Computed values

According to r2SCAN+rVV10, SnAsSe3 [No. 160] has a calculated density of 5.86 g/cc, an energy relative to competing phases of 81 meV/atom, an atomisation energy per atom of 3.16 eV per atom and an electronic density of states at the Fermi level N(E_F) of 0.50 per eV per atom.

At the DFT (r2SCAN) level, iron monoboride [No. 63] shows a total magnetic moment per atom of 0.96 μB/atom. In experiments on FeB (Pnma), the saturation moment per atom is 0.549 μB (powder, magnetometry).

According to the Bethe-Salpeter equation for an X-ray absorption spectrum (on r2SCAN's bands), Rb2Ba(CO3)2 [No. 166] has a X-ray absorption cross section at the first maximum of the oxygen K edge from the Bethe–Salpeter equation of 1.97 Mb.

At the DFT (r2SCAN) level, PtGaGe [No. 62] shows a total magnetic moment per atom of 0.00 μB/atom.